Calculated properties

- Ga4ZnNi in #12, -2.25% biaxial strain in the (001) plane: PBEsol distance from zinc to the furthest atom in its first coordination sphere 2.681 angstrom, strain component in the direction normal to (001) 2.317 %
- Hg2Ga2Se3Te in P3m1: LDA density of states within about 0.2 eV of the Fermi energy 0.452 states/eV per atom
- Zn6CN2Te in #31: PBE formation energy 0.26 eV atom⁻¹
- BeCo in Pm-3m: PBEsol a-axis length 2.565 angstrom, ρ 6.682 g/cm^3, nearest-neighbor distance averaged over all atoms 2.222 angstrom [expt.: a = 2.61 Å (CsCl type, 298 K), density = 6.307 g/cm³ (X-ray density)]
- WMo3S4Se4 in P3m1, -1% biaxial strain in the (0001) plane: r2SCAN+D3(BJ) a-axis length 3.202 angstrom, c-axis length 25.45 angstrom, ρ 6.729 g/cm^3, nearest-neighbor distance averaged over all atoms 2.449 angstrom, shortest Mo–neighbor distance in the first coordination shell 2.400 angstrom, distance from molybdenum to the furthest atom in its first coordination sphere 2.514 angstrom
- Sn2Pb2S2TeSe in #25, +1% biaxial strain in the (001) plane: PBE strain energy per atom 1.265 meV atom⁻¹, average in-plane stress (σxx + σyy)/2 (tensile > 0) 0.715 GPa
- Sr2Pt2Cd in Immm: PBEsol volume per atom 24.2 Å3/atom [expt.: volume = 24.86 Å³/atom (293 K, diffraction)]
- WMoO6 in P4mm, at 9 GPa: PET-MAD-S 1.6 (machine-learned potential) (remark: without LO-TO splitting) highest Γ-point phonon frequency 1054 cm⁻¹
- L12 PtFe3 in #221, at 12 GPa: MEAM (force field) volume per atom 12.0 Å3/atom [expt.: PtFe3 (Pm-3m) at ambient pressure: volume = 14.49 Å³/atom (diffraction)]
- PbGeSeTe in #160: MACE-MPA-0 (machine-learned potential) (remark: without LO-TO splitting) highest Γ-point phonon frequency 156 cm⁻¹
- Fe3Rh4In in Pmmm: LDA (remark: doubtful: it includes the strain energy of another functional's geometry) formation energy 0.04 eV atom⁻¹
- K2VNbO6 in Fm-3m: vdW-DF (remark: doubtful) electron effective mass m* 0.39 m0